Calculated properties

At the DFT-r2SCAN level, AlNO₄ [P3₁21] shows a volume of 9.8 Å³/atom. At the PET-OMAD-S (machine-learned potential) level, Al5NP4 [Imm2] (-1.6% uniaxial strain along [010]) shows a volume of 17.8 Å³/atom. According to DFT-PBEsol, ZrTiN2 [P-6m2] has a volume of 10.6 Å³/atom. At the optB88-vdW level, Si2SeCTe5 [P3m1] shows a volume of 26.4 Å³/atom. At the DFT-r2SCAN level, Mo [Im-3m] shows a volume of 15.6 Å³/atom. When it is measured, the volume is 15.59 Å³/atom (diffraction). According to TPSS, RuNiAl₂ [P4mm] (uniaxial strain ε = +0.5% along [001]) has a volume of 12.7 Å³/atom. According to PET-OMat-S (machine-learned potential), MgRuSn4 [I4/mcm] (+2.4% biaxial strain in the (001) plane) has a volume of 23.1 Å³/atom. When unstrained MgRuSn4 (I4/mcm) is measured, the volume is 21.21 Å³/atom (diffraction). At the DFT-PBE level, La3Mn2Sn7 [P2/m] shows a volume of 26.3 Å³/atom. At the PW91 level, MgZn₃Cd₂O₆ [Cm] (under biaxial strain of -1% in the (100) plane) shows a volume of 13.6 Å³/atom. According to PBE+U, Na₃CoNiO₄ [Cmcm] has a volume of 13.3 Å³/atom. At the DFT-PBE level, TiNbNi₄Al₂ [R3̄m] shows a volume of 13.2 Å³/atom. At the RPBE level, Pt₆PbSb [P4/mmm] (uniaxial strain ε = -0.75% along [110]) shows a volume of 17.7 Å³/atom.